Simulation summary

Formula	Space group	Case	Method	Remark	Result	measured
SrPbHfTiO6	I-4	-	LDA	doubtful	hole mass (harmonic mean over directions) 1.135 m_e	-
(110) ScTaGe4 surface	F222	thickness t = 6.7 Å	PBE	-	mean distance to the nearest neighbour 2.594 Å; distance between the film's outermost nuclei 6.295 Å; shortest distance between two atoms 2.545 Å	-
Be3ZnO4	Amm2	(010) surface, 17.0 Å film	PBE	-	surface energy 1.1 J/m²	-
LaYAl2O6	Imm2	Hg-for-Al substitution, substitution level 1/8	LDA	-	net spin moment of the cell 1 μB; largest spin moment on one atom 0.178 μB	-
SnSi2Ge3	P3m1	-	PBEsol	-	lattice constant a 4.055 Å; lattice constant c 9.966 Å	-
(110) CsCl-type LiAg surface	-	thickness t = 13.4 Å	r2SCAN	-	work function 3.5 eV	-
(100) Te5Se surface	P2	thickness t = 11.6 Å	HSE06@PBE	-	electron affinity 4.6 eV	-
HfO2	Pca21	-	HSE06@PBE	-	calculated smallest direct gap 6.515 eV	HfO2 (monoclinic, P21/c): smallest direct gap = 5.61 eV (powder, 300 K, diffuse reflectance)